Sn3Ce (Pm-3m) / optB86b-vdW / stiffness matrix element C33 94.0 GPa / stiffness matrix element C44 46.0 GPa / stiffness matrix element C66 46.0 GPa
marcasite-type OsP2 (Pnnm), r2SCAN-optimized structure / CAM-B3LYP / calculated E_gap 3.86 eV; vs measured: band gap 1.13 eV (powder, 298 K, diffuse reflectance)
MnSiO3 clinopyroxene / r2SCAN0 / isotropic shear modulus 51.1 GPa / tensile modulus (isotropic) 128 GPa / effective isotropic Poisson ratio 0.253 / stiffness matrix element C11 213 GPa / stiffness matrix element C12 91.7 GPa / stiffness matrix element C13 78.0 GPa
monoclinic B2S3 / rVV10 / a-axis lattice constant 3.960 Å / b-axis length 10.765 Å / c lattice constant 18.624 Å / ∠(a, c) 97.73 degrees